Compound; Space group; Case; Theory; Calculated band gap [eV]; experiment
W₃As₄; I4/mmm; on the lattice of W3Si4; HSE06; 0.0; -
Al₄Ga₂InSc₃P₁₀; C2; -; r2SCAN; 1.5; -
thallium monofluoride; Pbcm; -; M05-2X; 6.0; -
PtCr₂WC; P4/mmm; -; HSE06; 0.0; -
silver thioaluminate; P3m1; +0.5% uniaxial strain along [11-20]; HSE06; 2.9; unstrained AgAlS2 (chalcopyrite, I-42d): band gap 3.13 eV
2H-tungsten(IV) sulfide; -; +1.2% shear strain between [11-20] and [1-100]; HSE06+D3; 1.7; unstrained WS2 (P63/mmc): band gap 1.35 eV (indirect, bulk)
Ni₃CoMgO₈; R3̄m; +3% biaxial strain in the (11-20) plane; LDA; 0.0; -
triclinic cupric tungstate; -; -1.2% biaxial strain in the (001) plane; r2SCAN; 0.0; unstrained CuWO4 (triclinic, wolframite-related, P-1): band gap 2.3 eV (300 K, optical absorption)